DFT results

Ru2O3 [Pbcn] | r2SCAN meta-GGA | density: 8.26 g/cm^3 | cohesive energy Ec: 5.16 eV per atom
Au2Hf2O5 (gold hafnium oxide) [No. 127] | r2SCAN meta-GGA | computed energy gap: 1.07 eV
GeTc2O6(001) slab [No. 136] | r2SCAN meta-GGA (remark: may be polar) | surface energy per unit area: 2.21 J/m2
Be4SiP4 [No. 186] | r2SCAN meta-GGA | shear modulus: 68 GPa | Young's modulus E: 159 GPa
SnNbSe4 (tin niobium selenide) [No. 10] | r²SCAN+rVV10 | density: 6.04 g/cm^3 | formation energy ΔEcp relative to the most competing phases: 28 meV atom⁻¹ | cohesive energy Ec: 4.21 eV per atom | total DOS at the Fermi energy: 0.12 per eV per atom
U3N5 (uranium nitride) [No. 2] | r2SCAN meta-GGA (remark: the magnetic order is undecided) | maximum local moment m_max: 0.93 Bohr magnetons | saturation magnetization: 0.31 T | FM stabilisation energy against the most favourable competing order: 0.0 meV per magnetic atom
BaSr5As3 (barium strontium arsenide) [No. 2] | r2SCAN meta-GGA | density: 4.25 g/cm^3 | formation energy ΔEcp relative to the most competing phases: 23 meV atom⁻¹ | cohesive energy Ec: 3.29 eV per atom | total DOS at the Fermi energy: 0.14 per eV per atom
Tl2Cd3Te4 (thallium cadmium telluride) [No. 15] | r²SCAN+rVV10 | mean atomic volume: 33.9 Å3/atom
Mg5P2Te2 [P21/m] | r²SCAN+rVV10 | E_f: -0.84 eV per atom
AlTi2N3 [P-3m1] | r2SCAN meta-GGA | mean atomic volume: 9.1 Å3/atom
Ca2Fe3O7 (calcium iron oxide) [No. 4] | r2SCAN meta-GGA | shear modulus: 43 GPa | Young's modulus E: 112 GPa
Nb4GaC2 (niobium gallium carbide) [No. 63] | r2SCAN meta-GGA | magnetic moment: 0.00 Bohr magnetons per atom
Mg3BiAs2P [No. 8] | r²SCAN+rVV10 | mean atomic volume: 22.2 Å3/atom
V4CuGa3 [P-4m2], double counting: fixed, bands: pbesol, kelvin: 600 | PBEsol+DMFT at 600 K with a fixed double counting, paramagnetic | band gap of the paramagnetic state from DMFT: 0.0 eV | ratio of the DMFT effective mass to the band mass: 1.51 | Sommerfeld coefficient γ per formula unit from DMFT: 29.7 mJ/(mol K²) | maximum single-axis long-lived local moment of the paramagnetic phase from DMFT: 0.46 Bohr magnetons | maximum root-mean-square z component of the instantaneous local moment in DMFT: 1.95 Bohr magnetons
vaterite lutetium borate [No. 15] | DD-r²SCANH with spin-orbit coupling | computed energy gap: 8.83 eV
Yb-Zn-Bi compound Yb3Zn3Bi4 [No. 220] | r2SCAN meta-GGA | bulk modulus B: 47 GPa
InAlSnO4 (indium aluminum tin oxide) [No. 12] | PET-MAD, harmonic, on a structure that the potential relaxed and DFT didn't | frequency of the softest zone-centre optic mode with a machine-learning interatomic potential (negative when imaginary): 68 cm⁻¹ | MLIP highest zone-center phonon frequency without the non-analytical correction: 789 cm⁻¹ | lowest cell-doubling zone-boundary phonon frequency (MLIP, imaginary modes shown as negative): 39 cm⁻¹ | imaginary soft-mode frequency from an ML potential (most negative value, 0 if none): 0 cm⁻¹ | MLIP maximum phonon frequency: 854 cm⁻¹ | average phonon frequency from a machine-learning interatomic potential: 362 cm⁻¹
AlPO4 [I-42m] | DD-RSH-CAM | computed energy gap: 9.70 eV [observed: AlPO4 (phase not stated): optical gap = 8.1 eV]
Y2Si3 [Pnma] | r2SCAN meta-GGA | E_f: -0.72 eV per atom
Ba-Ta-Ag compound BaTaAg [No. 115] | r2SCAN meta-GGA | magnetic moment: 0.00 Bohr magnetons per atom
γ′-tetrairon nitride | r2SCAN meta-GGA | magnetic moment: 2.18 Bohr magnetons per atom [observed: saturation moment per atom = 1.78 μB (cubic, low temperature)]
D019 Fe3Ge [P63/mmc] | r2SCAN meta-GGA | magnetic moment: 1.91 Bohr magnetons per atom [observed: saturation moment per atom = 1.637 μB (hexagonal DO19, 5 K, VSM magnetometry)]
Zn2BeSe3 [P31], start: r²SCAN | G₀W₀@r²SCAN | smallest direct energy gap from single-shot GW with r²SCAN orbitals and eigenvalues: 3.58 eV | lowest direct bandgap relative to the fundamental bandgap (one-shot GW from r2SCAN): 0.00 eV
Re-Fe compound ReFe [No. 129] | r2SCAN meta-GGA | density: 15.09 g/cm^3 | formation energy ΔEcp relative to the most competing phases: 55 meV atom⁻¹ | cohesive energy Ec: 6.05 eV per atom | total DOS at the Fermi energy: 0.60 per eV per atom